Calculated properties

PET-OMAD-S (machine-learned potential) run on SnGeSi₄ (Cm) finished: volume per atom = 22.5 Å³ per atom
SevenNet-0 (machine-learned potential) run on Na3LiTa4O12 (R32) finished: volume per atom = 11.9 Å³ per atom
LDA run on Pd2As3P (P1) finished: volume per atom = 18.1 Å³ per atom
PET-OMat-S+D3(BJ) (machine-learned potential) run on Na₂PdC₂ (P3̄m1) finished: volume per atom = 17.6 Å³ per atom
PET-MAD-S 1.6 (machine-learned potential) run on WN (P6₃mc) finished: volume per atom = 11.8 Å³ per atom; vs experiment: WN (P-6m2): volume = 10.23 Å³/atom (diffraction)
r2SCAN run on AgCuAl₄ (Cmme) finished: volume per atom = 15.9 Å³ per atom
PET-OMAD-S (machine-learned potential) run on Hg₄Zn₂S₃Te₃ (Pm) finished: volume per atom = 27.3 Å³ per atom
rev-vdW-DF2 run on TiSnS₄ (C2/m) finished: volume per atom = 21.2 Å³ per atom
PW91 run on SiGe (R-3m) finished: volume per atom = 22.1 Å³ per atom
LDA run on defect chalcopyrite ZnIn₂Se₄ finished: volume per atom = 25.7 Å³ per atom; vs experiment: volume = 26.60 Å³/atom (diffraction)
optB88-vdW run on NaLi2Bi3S6 (C2/m) finished: volume per atom = 22.9 Å³ per atom
LDA run on AgCuF₄ (P2₁/c) finished: volume per atom = 11.5 Å³ per atom
PBE run on ordered Hf₀.₅Ti₀.₅N (P4/mmm) finished: volume per atom = 10.7 Å³ per atom
PBEsol run on ordered Hf₀.₅Zr₀.₂₅Ti₀.₂₅O₂ (P1) finished: volume per atom = 11.0 Å³ per atom
PBEsol run on HfSnSe4 (I41/a) finished: volume per atom = 23.9 Å³ per atom
SevenNet-0 (machine-learned potential) run on ZrOSe (P2₁3) finished: volume per atom = 17.1 Å³ per atom
SevenNet-l3i5+D3(BJ) (machine-learned potential) run on ordered MoS₁.₅Se₀.₅ (Pm) finished: volume per atom = 17.9 Å³ per atom
LDA run on ordered AgIn₀.₅Ga₀.₅Te₂ (I4̄) finished: volume per atom = 30.6 Å³ per atom
r2SCAN run on rock-salt CsCl (Fm-3m) finished: volume per atom = 43.0 Å³ per atom; vs experiment: volume = 43.24 Å³/atom (diffraction)
PBEsol run on LaZn5 (P6/mmm) finished: volume per atom = 17.4 Å³ per atom; vs experiment: volume = 18.36 Å³/atom (296 K, diffraction)
PBE+D3(BJ) run on SnPtS2Se2 (Pm) finished: volume per atom = 21.3 Å³ per atom
PBE+D3(BJ) run on Sn2GeSe6 (P-31m) finished: volume per atom = 24.6 Å³ per atom
PBE+D3(BJ) run on ZrSnSe4 (P2/m) finished: volume per atom = 25.2 Å³ per atom
PBE run on HfPdBi (I4mm) finished: volume per atom = 22.3 Å³ per atom